Al2 Fe1 Mn1 (P4/mmm) by PBEsol → volume 12.0 Å³/atom
CaCu5-type lanthanum pentanickel (P6/mmm) by LDA (remark: doubtful) → volume 13.2 Å³/atom [experiment: volume = 14.42 Å³/atom (diffraction)]
B1 scandium mononitride by SCAN → volume 11.4 Å³/atom [experiment: volume = 10.94 Å³/atom (diffraction)]
Hf2TiVO8 (Cmm2) by PBEsol → volume 11.2 Å³/atom
8H-carborundum (P63mc), uniaxially strained by -1.5% along [11-20] by Tersoff (force field) → volume 10.3 Å³/atom [experiment: unstrained SiC (8-layer polytype, P63mc): volume = 10.34 Å³/atom (diffraction)]
Ge3 Si7 Sn2 (Cm), uniaxially strained by +1.5% along [001] by PET-MAD-S 1.6 (machine-learned potential) → volume 23.1 Å³/atom
Hg4ZnSe5 (R3m), +0.5% biaxial strain in the (0001) plane by Stillinger-Weber (force field) → volume 27.1 Å³/atom
C2 Ta1 Ti1 (Pmmn) by PBEsol → volume 10.5 Å³/atom
Fe3 Ni8 Pt1 (Pmmm) by MACE-MPA-0 (machine-learned potential) → volume 11.6 Å³/atom
NiAs-type AuSn by PBEsol → volume 22.5 Å³/atom [experiment: volume = 22.35 Å³/atom (diffraction)]
Ge1 N4 Si1 Sn1 (Pm) by PBEsol → volume 12.7 Å³/atom
Al1 As3 In2 (P3m1) by MACE-MPA-0 (machine-learned potential) → volume 27.4 Å³/atom